Within r²SCAN, LiMg2GaS4 (space group I-42m) (remark: without LO-TO splitting) is found to have a highest phonon wavenumber at q = 0 (without LO–TO splitting) of 356 cm^-1.
TiSe (space group P63/mmc) was studied in GGA-PBEsol (remark: without LO-TO splitting), where its highest phonon wavenumber at q = 0 (without LO–TO splitting) equals 274 cm^-1.
Within r²SCAN, GaInAsSb (space group P3m1) (-0.75% biaxial strain in the (11-20) plane) (remark: without LO-TO splitting) is found to have a highest phonon wavenumber at q = 0 (without LO–TO splitting) of 257 cm^-1.
Within r²SCAN, Sr3CuAg2As3 (space group R32) (-1% biaxial strain in the (10-10) plane) (remark: without LO-TO splitting) is found to have a highest phonon wavenumber at q = 0 (without LO–TO splitting) of 221 cm^-1.
Zn2SeTe (space group P3m1) (at 2 GPa) was studied in Stillinger-Weber (force field) (remark: without LO-TO splitting), where its highest phonon wavenumber at q = 0 (without LO–TO splitting) equals 330 cm^-1.
Cd2SnSiAs4 (space group I-42m) (+1.2% uniaxial strain along [100]) was studied in MACE-MPA-0 (machine-learned potential) (remark: without LO-TO splitting), where its highest phonon wavenumber at q = 0 (without LO–TO splitting) equals 326 cm^-1.
Within r²SCAN, K2PBr5 (space group I4mm) (on the lattice of K2PCl5) (remark: without LO-TO splitting) is found to have a highest phonon wavenumber at q = 0 (without LO–TO splitting) of 414 cm^-1.
Within r²SCAN, CaSc2ZrO6 (space group R3) (remark: without LO-TO splitting) is found to have a highest phonon wavenumber at q = 0 (without LO–TO splitting) of 660 cm^-1.
Within optPBE-vdW, SnSi4Ge2C (space group Cm) (-4.5% biaxial strain in the (001) plane) (remark: without LO-TO splitting) is found to have a highest phonon wavenumber at q = 0 (without LO–TO splitting) of 738 cm^-1.
Al5PBi2Sb2 (space group R3m) (-0.8% biaxial strain in the (0001) plane) was studied in r²SCAN (remark: without LO-TO splitting), where its highest phonon wavenumber at q = 0 (without LO–TO splitting) equals 420 cm^-1.
Ga2Al2PAs3 (space group Fmm2) (+1.5% biaxial strain in the (001) plane, other dimensions held) was studied in GGA-PBEsol (remark: without LO-TO splitting), where its highest phonon wavenumber at q = 0 (without LO–TO splitting) equals 395 cm^-1.
SiGe (space group P63mc) was studied in GFN1-xTB (tight binding) (remark: without LO-TO splitting), where its highest phonon wavenumber at q = 0 (without LO–TO splitting) equals 333 cm^-1. Experimentally, Si0.5Ge0.5 (diamond-type random alloy, Fd-3m) has a highest zone-centre phonon of 490 cm⁻¹ (film, 300 K, Raman scattering).
NbP2 (space group C2/m) was studied in r²SCAN (remark: without LO-TO splitting), where its highest phonon wavenumber at q = 0 (without LO–TO splitting) equals 439 cm^-1.
Within MACE-MPA-0 (machine-learned potential), BaPdSnSi2 (space group I4mm) (+1.5% shear strain between [001] and [110]) (remark: without LO-TO splitting) is found to have a highest phonon wavenumber at q = 0 (without LO–TO splitting) of 260 cm^-1.
wurtzite BP (-1.6% uniaxial strain along [11-20]) was studied in r²SCAN (remark: without LO-TO splitting), where its highest phonon wavenumber at q = 0 (without LO–TO splitting) equals 837 cm^-1. Measurements on unstrained BP (zinc blende, F-43m) find a highest zone-centre phonon of 794 cm⁻¹ (300 K, Raman scattering).
Within r²SCAN, Nb2W5 (space group R-3m) (remark: without LO-TO splitting) is found to have a highest phonon wavenumber at q = 0 (without LO–TO splitting) of 245 cm^-1.
CaMoAsO6 (space group P312) was studied in r²SCAN (remark: without LO-TO splitting), where its highest phonon wavenumber at q = 0 (without LO–TO splitting) equals 731 cm^-1.
Within r²SCAN, CaCuPtSi2 (space group I-4m2) (remark: without LO-TO splitting) is found to have a highest phonon wavenumber at q = 0 (without LO–TO splitting) of 401 cm^-1.
Within r²SCAN, AlB4N5 (space group I-4m2) (-0.75% biaxial strain in the (001) plane) (remark: without LO-TO splitting) is found to have a highest phonon wavenumber at q = 0 (without LO–TO splitting) of 1226 cm^-1.
Within GGA-PBEsol, Ga5N2As3 (space group Imm2) (remark: without LO-TO splitting) is found to have a highest phonon wavenumber at q = 0 (without LO–TO splitting) of 606 cm^-1.
Within GGA-PBEsol, Na2ZnGeSeS3 (space group Cm) (remark: without LO-TO splitting) is found to have a highest phonon wavenumber at q = 0 (without LO–TO splitting) of 377 cm^-1.
BaTiAs2O8 (space group C2/m) was studied in r²SCAN+D3(BJ)-ATM (remark: without LO-TO splitting), where its highest phonon wavenumber at q = 0 (without LO–TO splitting) equals 947 cm^-1.
Within HSE, Hg2Zn3S5 (space group R3m) (-1% uniaxial strain along [11-20]) (remark: without LO-TO splitting) is found to have a highest phonon wavenumber at q = 0 (without LO–TO splitting) of 336 cm^-1.
Within SG4, InGa3P4 (space group P-43m) (on the lattice of InGa3As4) (remark: without LO-TO splitting) is found to have a highest phonon wavenumber at q = 0 (without LO–TO splitting) of 313 cm^-1.
CaNi2InZn2 (space group P-3m1) was studied in HSE (remark: without LO-TO splitting), where its highest phonon wavenumber at q = 0 (without LO–TO splitting) equals 198 cm^-1.
ZrNiCuIn (space group F-43m) was studied in r²SCAN (remark: without LO-TO splitting), where its highest phonon wavenumber at q = 0 (without LO–TO splitting) equals 199 cm^-1.
Within HSE, Fr2SbIBr4 (space group I4mm) (remark: without LO-TO splitting) is found to have a highest phonon wavenumber at q = 0 (without LO–TO splitting) of 201 cm^-1.
Within GGA-PBEsol, Hf2Ta2Al3 (space group P6/mmm) (remark: without LO-TO splitting) is found to have a highest phonon wavenumber at q = 0 (without LO–TO splitting) of 482 cm^-1.
CaV2O4 (space group Fd-3m) was studied in GGA-PBEsol (remark: without LO-TO splitting), where its highest phonon wavenumber at q = 0 (without LO–TO splitting) equals 628 cm^-1.
Within GGA-PBEsol, LaAuO2 (space group R-3m) (+1.5% biaxial strain in the (0001) plane, other dimensions held) (remark: without LO-TO splitting) is found to have a highest phonon wavenumber at q = 0 (without LO–TO splitting) of 625 cm^-1.
Within GGA-PBEsol, Y2N (space group I41/amd) (remark: without LO-TO splitting) is found to have a highest phonon wavenumber at q = 0 (without LO–TO splitting) of 377 cm^-1.
Hf2SnS4Se2 (space group Cm) was studied in rVV10 (remark: without LO-TO splitting), where its highest phonon wavenumber at q = 0 (without LO–TO splitting) equals 306 cm^-1.